Calculated properties

r2SCAN run on Nb2RuB2 in P4/mnc finished: a = 5.900 Å, lattice parameter c = 6.809 Å
PBEsol run on LaPt6Ga4 in P-6m2, neutral Pt vacancy (11-fold site), cell size N_atoms = 33 finished: electronic DOS in a window of about ±0.4 eV centered on the Fermi energy = 0.404 states/eV per atom
PBEsol run on cubic Zn3N2 finished: calculated E_gap (HOMO-LUMO) = 0.000 eV
HISS run on YSc7 in Fm-3m, neutral Y vacancy, cell size N_atoms = 32 finished: electronic DOS in a window of about ±0.4 eV centered on the Fermi energy = 1.398 states/eV per atom
vdW-DF2 run on HgInAsSe in R3m, Cd substituting for In, 1 in 7 finished: ΔE_sub = 0.65 eV
HSE06 run on (11-20) SnGe3S2Se2 surface in R3m, 9.8 Å thin film (remark: doubtful) finished: calculated lowest direct band-gap energy E_dir = 1.086 eV
r2SCAN+SOC run on (0 1 0) ordered Cd0.5Zn0.5O surface in Cmc21, 12.6 Å thin film finished: ionization potential = 5.43 eV
SCAN+rVV10 run on Pt2B in P63/mmc, Pd substituting for Pt, 1 out of 16 finished: electronic DOS in a window of about ±0.4 eV centered on the Fermi energy = 0.479 states/eV per atom
MVS run on (11-20) BaSrPdGa surface in R3m, 6.7 Å thin film finished: electronic DOS in a window of about ±0.2 eV centered on the Fermi energy = 0.895 states/eV per atom
BEEF-vdW run on La6Sn2Te3S in P-1 finished: electronic DOS in a window of about ±0.4 eV centered on the Fermi energy = 0.555 states/eV per atom
r2SCAN run on ZrTiSb2 in P21 finished: electronic DOS in a window of about ±0.4 eV centered on the Fermi energy = 0.518 states/eV per atom
r2SCAN run on Sc2MnNi2 in C2/m finished: electronic DOS in a window of about ±0.4 eV centered on the Fermi energy = 0.714 states/eV per atom, maximum local spin moment = 3.798 μ_B
HSE06 run on InGa4P4As in Cm, Si substituting for Ga (site 3 of 4), 1 out of 12 finished: calculated widest DOS gap near the Fermi level EF = 1.900 eV, calculated E_gap (HOMO-LUMO) = 0.000 eV
LDA run on Sc4CdZnO8 in F-43m, neutral H interstitial, relative to the pure elements, supercell of 28 atoms (remark: doubtful: it includes the strain energy of another functional's geometry) finished: defect formation enthalpy ΔHf = 1.37 eV
N12 run on Zr7C3N4 in Cm, P substituting for N (site 2 of 4), 1 out of 12 finished: electronic DOS in a window of about ±0.4 eV centered on the Fermi energy = 0.252 states/eV per atom
r2SCAN+D3(BJ) run on (10-11) SrTiO3 surface in R-3, 8.9 Å thin film finished: ionization potential = 4.76 eV; vs lab value: SrTiO3 (cubic perovskite, Pm-3m): ionisation energy = 7.5 eV ((001) face, photoelectron spectroscopy)
EAM (force field) run on CoCu2 in P-6m2 finished: lowest optical phonon frequency at Γ (imaginary shown as negative) = 54.10 cm^-1
AM05 run on GeSe2 in I-42d, neutral Se vacancy, 30-atom cell, Ge-rich (remark: doubtful: it includes the strain energy of another functional's geometry) finished: defect formation enthalpy ΔHf = 0.84 eV
HISS run on SrBiO3, (11-20) film, ~12 Å thick, indexed on the ordered crystal's axes, outermost O replaced by Se finished: calculated lowest direct band-gap energy E_dir = 1.921 eV
LDA run on At2Br in C2, sheet, 2 layers finished: reciprocal of the direction-averaged inverse hole effective mass = 0.724 m_e
HSE12s run on (1 0 0) α-Sr2VO4 surface, 3.8 Å thin film (remark: doubtful) finished: calculated band gap = 2.52 eV; vs lab value: Sr2VO4 (I4/mmm): band gap = 0.2 eV (film, optical conductivity)
HSE03 run on CsKTl2Se4 in I422 finished: average volume per atom = 33.1 Å³/atom
PBEsol run on ordered Ta1.5Nb0.5O5 in P1, neutral O vacancy (site 8 of 10), relative to the pure elements, supercell of 28 atoms finished: defect formation enthalpy ΔHf = 6.23 eV
HSE06 run on Cu3In in C2/m, Al substituting for In, 1 in 8 finished: electronic DOS in a window of about ±0.4 eV centered on the Fermi energy = 0.230 states/eV per atom
PBEsol run on Cs2HfBr4ClI in I4mm finished: second-order elastic constant C33 = 16.24 GPa, second-order elastic constant C44 = 7.36 GPa, ω_max(Γ) of the simulation cell = 291.2 cm^-1, E_mix (ref. Cs2HfBr5I and Cs2HfCl5I, both I4mm) = 1.285 meV atom⁻¹, Poisson's ratio from the Hill-averaged bulk and shear moduli = 0.264, isotropic aggregate VP = 1.966 km s⁻¹
r2SCAN run on MnNi4 in C2/m finished: electronic DOS in a window of about ±0.4 eV centered on the Fermi energy = 1.000 states/eV per atom, spin polarisation of the electronic states near the Fermi level = -68.47 %, maximum local spin moment = 3.549 μ_B; vs lab value: Ni0.8Mn0.2 (alloy): ordered moment = 0.98 μB (for Mn, 96 K, in 20 kOe field, neutron diffuse scattering)
r2SCAN+D4 run on (1 0 0) ordered Ga0.2Al0.8As surface in I-4m2, 6.0 Å thin film finished: ionization potential = 5.54 eV
r2SCAN run on Ta3V3FeIr in R3 finished: bulk modulus B = 240 GPa
r2SCAN run on Ta3B2As in P63/mmc, neutral As-on-B antisite, relative to the pure elements, supercell of 36 atoms finished: defect formation enthalpy ΔHf = 2.30 eV
r2SCAN run on SrCuGe in P-6m2, neutral Cu vacancy, cell size N_atoms = 24 finished: electronic DOS in a window of about ±0.4 eV centered on the Fermi energy = 0.548 states/eV per atom
r2SCAN run on (1 1 0) Mo5Ir4Rh surface in P4/mmm, 7.7 Å thin film finished: surface formation energy = 3.29 J m-2
LDA run on BaCuAs in P63/mmc finished: electronic DOS in a window of about ±0.4 eV centered on the Fermi energy = 0.179 states/eV per atom